Calculations on Cd3ZnTeS3 [Pmm2, No. 25] with GGA-PBEsol yield an incompressibility of 58 GPa.

With DFT-LDA, we obtain for AlBN2 [R3m, No. 160] (at 3 GPa) a volume per atom of 7.9 Å³ per atom.

Calculations on Pt4Au [R-3m, No. 166] with HSE06 hybrid DFT yield a formation energy per atom of 0.01 eV/atom.

With r2SCAN meta-GGA, we obtain for Cd2GeS4 [I-42m] a direction-averaged hole mass m_h (harmonic mean) of 0.865 mₑ.

With r2SCAN+D4+SOC, we obtain for indium(I) sulfide [Cmcm, No. 63] (-1.5% biaxial strain in the (001) plane) (remark: doubtful) a strain energy of 5.003 meV atom⁻¹.

Calculations on FeCo2Ga [Fm-3m] (+0.8% biaxial strain in the (001) plane) with r2SCAN meta-GGA (remark: without LO-TO splitting) yield a maximum zone-center phonon frequency (no LO-TO splitting) of 264 cm^-1.

Calculations on w-boron nitride (-1.2% uniaxial strain along [1-100]) with B3LYP yield a theoretical direct gap E_g,dir of 10.42 eV. Measurements on BN (hexagonal (layered), P63/mmc) find a smallest direct gap of 6.42 eV (film, 300 K, photocurrent excitation spectroscopy).

Calculations on AgNiGaAl [P4mm] with DFT-LDA yield a volume per atom of 13.5 Å³ per atom.